DFT-HSE06 run on PbIr (Cmcm) finished: average volume per atom = 20.7 Å³ per atom [experiment: PbIr (P63/mmc): volume 19.21 Å³/atom (diffraction)]
DFT-PBEsol run on SbInSe3 (P21/m) finished: softest optical mode frequency at q = 0 (negative if unstable) = 45.79 cm^-1
DFT-PBEsol run on ordered Cd0.25Zn0.75S (Amm2), -1.6% biaxial strain in the (001) plane finished: average volume per atom = 20.3 Å³ per atom
DFT-r2SCAN run on Zr3Hf3As3PN2 (Cm) finished: density of states N(E) averaged over approximately E_F ± 0.4 eV = 0.161 states/eV per atom, Γ-point frequency of the computational cell's topmost phonon branch = 445.5 cm^-1, energy relative to the composition-weighted average of HfZrAsP and HfZrAsN in their R3m forms = 50.53 meV/atom
WC run on Cd4HgTe5 (R3m) finished: average volume per atom = 33.9 Å³ per atom
PET-OMat-S (machine-learned potential) run on Al4CuIr2Pt (P4mm) finished: formation energy per atom = -0.76 eV per atom
DFT-PBEsol run on Mg3PbSeTe3 (P3m1) finished: effective mass of electrons = 0.68 m_e
HSE03 run on SnGaNi (F-43m) finished: theoretical E_gap = 0.00 eV
DFT-HSE06 run on Sc3InGa2N6 (P3m1) finished: theoretical min. direct gap = 2.147 eV
DFT-PBEsol run on anatase TiO2 (I41/amd), +1% biaxial strain in the (100) plane finished: softest optical mode frequency at q = 0 (negative if unstable) = 122.7 cm^-1, isotropic average of the lattice thermal conductivity tensor at room temperature = 8.699 W/m·K, 300 K lattice thermal conductivity (LTC) transverse to the c axis = 10.47 W/m·K, c-axis phonon thermal conductivity κ_ph at room temperature = 5.153 W/m·K, isotropic average of the lattice thermal conductivity tensor at room temperature in the absence of isotopic disorder = 8.724 W/m·K [experiment: TiO2 (I41/amd): thermal conductivity 13.9 W/(m K) (film, 345 nm, in the basal plane, 295 K, beam-offset time-domain thermoreflectance), thermal conductivity 4.3 W/(m K) (film, 345 nm, along c, 295 K, time-domain thermoreflectance); TiO2 (anatase, I41/amd): thermal conductivity 5.7 W/(m K) (300 nm polycrystalline sputtered film, through-thickness, electrical conductivity below 3 S/m, pulsed light heating thermoreflectance)]
M06-SX run on tellurium trioxide (TeO3) (R-3c), +2% uniaxial strain along [0001] finished: theoretical E_gap = 3.24 eV [experiment: unstrained TeO3 (VF3-type rhombohedral (phase I, beta-TeO3), R-3c): band gap 3.25 eV (powder)]
DFT-r2SCAN run on BaSn2Te3 (C2/c) finished: volumetric mass density = 5.085 g/cm3, average nearest-neighbour interatomic distance = 3.004 Å, lattice parameter along the a axis = 6.759 Å, b-axis lattice constant = 15.31 Å, unit-cell edge length c = 9.878 Å, angle β between the conventional lattice vectors a and c = 104.5 deg
SCAN run on Li3Te2 (P4mm) finished: average volume per atom = 24.7 Å³ per atom
DFT-r2SCAN run on PbThRbCsS4 (P2/m) finished: mean Rb–neighbor distance (6 nearest neighbors) = 3.363 Å, mean Cs–neighbor distance (6 nearest neighbors) = 3.534 Å
DFT-r2SCAN run on Fe2RuIrSr2Ge4 (C222) (remark: doubtful) finished: average volume per atom = 18.8 Å³ per atom
TM run on YNbS4 (I41/a) finished: formation energy per atom = -1.34 eV per atom
DFT-PBEsol run on Ba3Sr3As4P2 (P-62m) (remark: doubtful: the gap is so narrow that the bands may be inverted) finished: hole effective mass m_h* harmonically averaged over directions = 0.603 m_e
DFT-r2SCAN run on PdHfGe2 (P4/mmm) finished: ρλ perpendicular to the c-axis = 11.27 10⁻¹⁶ Ω m², ρλ along the c-axis = 6.926 10⁻¹⁶ Ω m²
WC run on ZnLaAs (P63/mmc) finished: density of states N(E) averaged over approximately E_F ± 0.2 eV = 0.346 states/eV per atom
DFT-r2SCAN run on Cu3Mg2S4Te (R3m), +3% uniaxial strain along [0001], other dimensions held finished: average nearest-neighbour interatomic distance = 2.365 Å, minimum first-shell distance around Te = 2.765 Å, longest Te bond length in the first coordination shell = 3.002 Å
GAM run on LiRuF6 (P312) (remark: without LO-TO splitting) finished: highest-frequency Γ mode without LO–TO splitting = 594 cm^-1
DFT-r2SCAN run on AlTiNi2 (Fm-3m) finished: formation energy per atom = -0.64 eV per atom
HSE12s run on HfZrSnS6 (P312), on the lattice of HfZrSnSe6 finished: theoretical E_gap = 1.25 eV
PET-OMAD-S (machine-learned potential) run on Ru2MoSc3 (P4/mmm) finished: G_H = 42.14 GPa, Young's modulus (Voigt–Reuss–Hill average) = 114.1 GPa, elastic stiffness c11 = 199.4 GPa, elastic stiffness c12 = 109.3 GPa, elastic stiffness c13 = 98.31 GPa, elastic stiffness c33 = 168.4 GPa
DFT-r2SCAN run on Al4P3N (R3m) finished: volumetric mass density = 2.499 g/cm3, average nearest-neighbour interatomic distance = 2.187 Å, lattice parameter along the a axis = 3.686 Å, unit-cell edge length c = 36.40 Å, mean N-site bond distance (CN = 4) = 2.112 Å
DFT-r2SCAN run on Rh9Ta2Zr (P-3m1), -1% uniaxial strain along [11-20] finished: mean lateral strain ε_lat = 0.249 %
DFT-PBEsol run on Al2CaC2 (P-3m1) finished: effective mass of electrons = 0.38 m_e
DFT-HSE06 run on Pb3SSeTe (P3m1) finished: theoretical min. direct gap = 1.503 eV
PET-OMat-S (machine-learned potential) run on Fe3Co2 (C2/m), +1.2% biaxial strain in the (001) plane finished: softest optical mode frequency at q = 0 (negative if unstable) = 147.9 cm^-1
DFT-PBEsol run on InTi (P4/mmm) finished: average volume per atom = 18.4 Å³ per atom
PBEsol on HSE06 bands+SOC run on AlAuS2 (R-3m), +1% biaxial strain in the (0001) plane finished: electron mobility averaged over all directions at room temperature = 447.7 cm²/Vs, average electron mobility in the strained plane at room temperature = 455.4 cm²/Vs, μ_n (300 K, normal to strain plane) = 432.4 cm²/Vs, direction-averaged hole drift mobility at room temperature = 50.09 cm²/Vs, mean mobility of holes parallel to the strained plane at room temperature = 47.32 cm²/Vs, out-of-plane hole mobility at room temperature (normal to the strain plane) = 55.63 cm²/Vs
TPSS run on GaAuSe2 (P42/m), +2% biaxial strain in the (110) plane finished: theoretical E_gap = 2.42 eV